Computed values

As measured, TiH2 (I4/mmm) has a bulk modulus of 142 GPa (powder, synchrotron X-ray diffraction to 90 GPa).
Q: What does PET-OMAD-S (machine-learned potential) give for tetragonal titanium(II) hydride (pressure: 9 GPa)?
A: The bulk modulus B is 173 GPa.

Q: What does PET-OMAD-S (machine-learned potential) give for rock-salt hafnium monoboride in Fm-3m, #225?
A: The bulk modulus B is 178 GPa.

Task: estimate the DFT-PBEsol result for Pd2CuAu in P3m1, #156.
Answer: bulk modulus B 187 GPa

Q: What does DFT-r2SCAN give for MoPd3 in I4/mmm, #139?
A: The bulk modulus B is 231 GPa.